| crystal | symmetry | system | theory | remark | result | experimental value |
|---|---|---|---|---|---|---|
| GaInPAs | P3m1 | shear strain of +5.4% between the [1-100] and [11-20] directions | DFT-PBE | - | ΔE vs. the undeformed cell 7.125 meV/atom; shear stress σs 1.711 GPa | - |
| AlSc5N6 | C2/m | uniaxial strain ∥ [100]: -0.5% | DFT-PBE | - | ΔE vs. the undeformed cell 0.337 meV/atom; stress along the uniaxial loading direction (positive for tension) -1.795 GPa | - |
| CdSn3O4 | P4mm | - | rev-vdW-DF2 | - | mass per unit volume 6.127 g cm⁻³; mean NN distance 2.230 Å; cell length a 3.920 Å; lattice parameter c 9.394 Å; average distance from the Cd site to its 4 nearest neighbors 2.206 Å | - |
| high quartz (SiO2) | - | biaxially strained by -1% in the (10-10) plane | DFT-PBEsol | - | average volume per atom 13.7 Å3/atom | unstrained SiO2 (P6222): volume = 13.23 Å³/atom (diffraction) |
| L10 NiFe | P4/mmm | +1% biaxial strain in the (110) plane | DFT-PBEsol | - | electronic density of states near the Fermi level (within about 0.2 eV) 0.632 states/eV per atom; mean Fermi velocity ⟨vF⟩ 4.533 10⁵ m/s; spin polarization around the Fermi energy -27.77 %; maximum local spin moment 2.533 Bohr magnetons; ΔE vs. the undeformed cell 1.550 meV/atom; mean in-plane stress (negative in compression) 2.240 GPa | unstrained Fe0.5Ni0.5 (alloy, Fm-3m): ordered moment = 2.6 μB (for Fe, neutron diffraction and magnetometry) |
| TlCl | Cmcm | biaxially strained by +1% in the (100) plane | DFT-PBEsol | - | lowest optical-branch frequency at the BZ center (negative for an imaginary mode) 22.19 cm^-1; mean clamped-ion dielectric constant 5.266; long-wavelength index of refraction (isotropic average) 2.295 | unstrained TlCl (Pm-3m): electronic permittivity = 5.1 (table mostly at 300 K); unstrained TlCl (cubic, Pm-3m): refractive index = 2.247 (at 589 nm) |
| Al4Te2SeS | P3m1 | - | PBE+D3(BJ) | - | computed band gap Eg 0.92 eV | - |
| ZrGe3Si2N8 | Pm | - | MACE-MPA-0 (machine-learned potential) | - | Voigt–Reuss–Hill shear modulus 41.79 GPa; Hill-averaged Young's modulus 115.0 GPa; Poisson's ratio (Hill) 0.375; aggregate compressional wave velocity VP 6.873 km s⁻¹; polycrystalline shear wave velocity 3.070 km s⁻¹; elastic Debye temperature θD 441.2 K | - |
| CdK2Se2O6 | R-3m | - | DFT-PBE | without LO-TO splitting | highest Γ-point phonon frequency 774 cm^-1 | - |
| Ga2ScN3 | Imm2 | - | DFT-PBEsol | without LO-TO splitting | highest Γ-point phonon frequency 635 cm^-1 | - |
| half-Heusler PtHfGe | - | - | GW (G0W0@PBE) | - | computed band gap Eg 1.53 eV | - |
| Al2B2N3P | Pmm2 | - | rev-vdW-DF2 | - | computed band gap Eg 0.00 eV | - |
| TiSrO3 | Amm2 | - | MACE-MPA-0 (machine-learned potential) | - | relative total energy (P4mm phase taken as zero) -0.36 meV/atom | - |
| Hg2MgS3 | P3m1 | - | DFT (LDA) | - | average volume per atom 24.2 Å3/atom | - |
| In4GaSb5 | R3m | at 1.5 GPa | DFT-PBE | doubtful | electronic density of states near the Fermi level (within about 0.2 eV) 0.027 states/eV per atom | - |
| HfTi5C3N3 | Cm | +1.2% biaxial strain in the (100) plane | PET-MAD-S 1.6 (machine-learned potential) | - | average volume per atom 10.4 Å3/atom | - |